How well do first-principles methods describe Ba2AlH7 (C2/c)?

Volume
- calculated, r²SCAN: 14.07 Å³/atom
- calculated, r2SCAN+rVV10: 13.81 Å³/atom
- expt.: 14.09 Å³/atom (diffraction)